Zn$_{3}$SrO$_{4}$ [No. 166] by DFT-PBE -> effective mass of electrons 0.23 mₑ
Al$_{5}$GaSb$_{3}$As$_{3}$ [No. 6], +0.5% uniaxial strain along [001] by DFT-PBEsol -> maximum first-shell bond length around gallium 2.621 Å, mean transverse normal strain -0.108 %
ordered Hf$_{0.5}$Ti$_{0.5}$Si [No. 65] by DFT-PBE -> DOS within ~0.2 eV of E$_{F}$ 0.519 states/eV per atom
LiMgP [No. 189] by PET-OMat-S (machine-learned potential) -> G$_{VRH}$ 43.15 GPa, Young's modulus (Voigt–Reuss–Hill average) 104.2 GPa, single-crystal elastic constant C11 120.9 GPa, single-crystal elastic constant C12 28.58 GPa, single-crystal elastic constant C13 22.14 GPa, single-crystal elastic constant C33 147.0 GPa
ordered Ge$_{0.25}$Si$_{0.75}$ [No. 115] by DFT-r2SCAN -> G$_{VRH}$ 66.34 GPa, Young's modulus (Voigt–Reuss–Hill average) 160.1 GPa, single-crystal elastic constant C11 187.7 GPa, single-crystal elastic constant C12 28.51 GPa, single-crystal elastic constant C13 56.81 GPa
tetragonal lead titanium oxide, +0.8% uniaxial strain along [110] by DFT (LDA) -> calculated electronic band gap 1.59 eV
high quartz (silicon dioxide), +3% biaxial strain in the (10-10) plane, other dimensions held by HSE06@PBE -> calculated electronic band gap 7.09 eV [experiment: unstrained SiO2 (amorphous, fused silica): band gap 8.9 eV]
ordered Ba$_{0.5}$Ca$_{0.5}$Si$_{2}$ [No. 164], on the lattice of BaSrSi4 by DFT-PBE -> DOS within ~0.2 eV of E$_{F}$ 0.229 states/eV per atom
WCoPb$_{2}$S$_{6}$ [No. 225], at 8 GPa by AM05 (remark: doubtful) -> DOS within ~0.2 eV of E$_{F}$ 0.561 states/eV per atom, spin polarization P close to the Fermi level 19.65 %
ordered In$_{0.8}$Ga$_{0.2}$P [No. 44] by HSE06@PBE -> calculated electronic band gap 1.48 eV [experiment: In0.8Ga0.2P (alloy, F-43m): band gap 1.54 eV (single crystal, 300 K, direct, absorption)]
ordered Mg$_{0.25}$Zn$_{0.75}$S [No. 156] by MS2 -> calculated electronic band gap 2.80 eV [experiment: Mg0.25Zn0.75S (alloy, P63mc): band gap 3.95 eV (film, 300 K, optical transmission)]
MnP-type NiSi [Pnma] by PET-MAD-S 1.6 (machine-learned potential) -> cell volume per atom 11.9 Å^3/atom [experiment: volume 12.15 Å³/atom (diffraction)]
TlGa3AlN5 [R3m] by BLYP+D3(BJ) -> cell volume per atom 12.7 Å^3/atom
ZnInNaO$_{2}$ [No. 107], at 7.5 GPa by PBE+D3(BJ) -> calculated electronic band gap 0.69 eV
Ge$_{2}$ZrTiO$_{6}$ [No. 160], +2.4% uniaxial strain along [0001] by DFT-PBE -> strain energy E$_{s}$ 2.210 meV atom⁻¹, applied uniaxial stress (σ > 0 for tension) 2.388 GPa
In2Pb [Fm-3m] by DFT-PBEsol (remark: without LO-TO splitting) -> ω$_{max}$(Γ) 90 1/cm